Simulation summary

SnO2 [P-3m1] by rev-vdW-DF2 => calculated bandgap energy 1.68 eV; vs experiment: SnO2 (rutile, P42/mnm): band gap 3.62 eV (298 K)
lithium cadmium iodide (Li$_2$CdI$_4$) [I-42m] by HSE06 hybrid DFT => calculated bandgap energy 4.10 eV
Al$_7$P$_5$As$_2$ [R3m] by GW (G₀W₀@r2SCAN) => calculated bandgap energy 1.96 eV
Zn$_3$CdS$_3$Se [R3m], shear strain of +4.5% between the [0001] and [11-20] directions by DFT (PBEsol) => calculated bandgap energy 1.18 eV
SnSiO4 [C2221] by HSE06 hybrid DFT => calculated bandgap energy 5.06 eV
cubic NaCs2AsBr6 [Fm-3m], on the lattice of Cs2NaInBr6 by sX-LDA => calculated bandgap energy 2.87 eV
magnesium titanium selenide (Mg$_2$TiSe$_4$) [Fd-3m], at 1.5 GPa by HSE06 hybrid DFT => calculated bandgap energy 2.23 eV
lanthanum platinum germanide (LaPtGe) [Fdd2] by LAK => calculated bandgap energy 0.00 eV; vs experiment: LaPtGe (tI12 (LaPtSi type), I41md): band gap 0 eV (a metal, no gap)
Al$_3$GaSb$_3$As [Pmm2] by BEEF-vdW => calculated bandgap energy 0.46 eV
SnScSbTe$_4$ [R3m], uniaxially strained by +1% along [0001] by HSE06 hybrid DFT => calculated bandgap energy 0.66 eV
barium gallium hydride (BaGa$_2$H$_6$) [R3m] by HSE06+D3(BJ) => calculated bandgap energy 3.38 eV
hafnium titanium telluride (Hf$_2$TiTe$_6$) [P-3m1], -2% biaxial strain parallel to (0001) by r2SCAN+D3(BJ) => calculated bandgap energy 0.00 eV
lanthanum gold sulfide (La$_3$AuS$_6$) [P-1] by DFT (PBEsol) => calculated bandgap energy 0.97 eV
ZnMg$_3$CdS$_2$Te$_3$ [Cm], -2.4% biaxial strain parallel to (001) by HSE06 hybrid DFT => calculated bandgap energy 2.07 eV
GaIn3PAs3 [Pmm2] by HISS => calculated bandgap energy 1.12 eV
GeSi3C3Sn [Cm], -0.5% biaxial strain in the (010) plane by HSE06 hybrid DFT => calculated bandgap energy 0.57 eV
tin titanium oxide (SnTiO$_3$) [P2$_1$/m] by HSE06 hybrid DFT => calculated bandgap energy 3.09 eV; vs experiment: SnTiO3 (R-3): band gap 1.82 eV (powder, diffuse reflectance)
α-quartz SiO2 [P3221], at 3 GPa by HSE06 hybrid DFT => calculated bandgap energy 7.96 eV; vs experiment: SiO2 (quartz, P3121) at ambient pressure: band gap 9.0 eV (approximate)
Y2C3N6 [C2/m], -3% biaxial strain in the (001) plane by r2SCAN meta-GGA => calculated bandgap energy 2.64 eV
lithium gallium vanadium oxide (Li$_2$GaVO$_4$) [I-4] by DFT (PBEsol) => calculated bandgap energy 0.19 eV
rubidium indium scandium sulfide (Rb$_2$InScS$_4$) [P-3m1] by optB88-vdW => calculated bandgap energy 1.94 eV
intermetallic Ti$_2$MnFeRu$_4$ [I4/mmm] by HSE06 hybrid DFT => calculated bandgap energy 0.00 eV
MgHgO2 [R-3m], +2.4% uniaxial strain along [0001] by DD-RSH-CAM => calculated bandgap energy 3.83 eV
hafnium zirconium oxide (HfZrO$_4$) [Cmmm] by HSE06 hybrid DFT => calculated bandgap energy 5.28 eV